Simulation summary

When PtLa (P6_3/mmc, no. 194) is calculated with r2SCAN, the volume per atom is 27 Å³ per atom.
When SrCa(O2)2 (P2/c) is calculated with HSE06, the calculated direct band gap is 5.32 eV.
We ran r2SCAN+rVV10 on Hf4CsN5 (P2_1/m, no. 11) and found that its net spin moment is 0.0 Bohr magnetons per atom.
We ran r2SCAN+rVV10 on the (010) surface of Li4CdZnIn4Se4S6 (Pmc21) and found that its electron affinity χ from a semilocal functional is 4.23 eV and its ionisation energy I at the semilocal level is 5.77 eV.
We ran r2SCAN+rVV10 on the (110) surface of GdBi7In8S24 (Cm) and found that its surface energy σ is 0.5 J/m².
When Bi7Se11 (P3m1, no. 156) is calculated with r2SCAN+rVV10, the volume per atom is 29 Å³ per atom.
When Pd2RuEr6 (P-62m, no. 189) is calculated with r2SCAN, the B_0 is 76 GPa.
When delafossite RhCuO2 is calculated with the study of doping limits (r2SCAN, against HSE06's band edges), the p-type pinning energy relative to the VBM is -0.73 eV and the n-type pinning energy below the CBM is 0.45 eV.
We ran RPBE on a Bi5Ni2Ba12Te(1 0 -1) slab (Pm, no. 6) and found that its RPBE molecular adsorption energy of N2 is -0.72 eV.
When Sc2BiSbO6 (R3, no. 146) is calculated with r2SCAN (remark: with spin-orbit coupling), the energy relative to competing phases is 98 meV atom⁻¹.
When the (010) surface of V3C (Cmcm) is calculated with r2SCAN, the surface energy σ is 2.6 J/m².
When Al5InZn3Se12 (C2, no. 5) is calculated with r2SCAN+rVV10, the volume per atom is 24 Å³ per atom.
We ran HSE06 on AgNa7Te4 (P-43m, no. 215) and found that its calculated direct band gap is 2.44 eV and its calculated E_g (with SOC) is 2.20 eV.
We ran r2SCAN+rVV10 on TiHfBa2S6 (P3m1, no. 156) and found that its density ρ is 4.81 g/cc, its energy relative to competing phases is 40 meV atom⁻¹ and its cohesion energy is 5.48 eV per atom.
We ran HSE06 on chalcopyrite BeGeAs2 and found that its net spin moment is 0.0 Bohr magnetons per atom.
When fcc lanthanum is calculated with r2SCAN, the volume per atom is 37 Å³ per atom. Experimentally, it has a volume of 37.13 Å³/atom (diffraction).